MoNiP8 (P-31c): calculated and measured properties

Volume
- calculated, PBEsol: 14.37 Å³/atom
- calculated, PBE: 14.86 Å³/atom
- calculated, r2SCAN: 14.75 Å³/atom
- experiment: 14.63 Å³/atom (diffraction)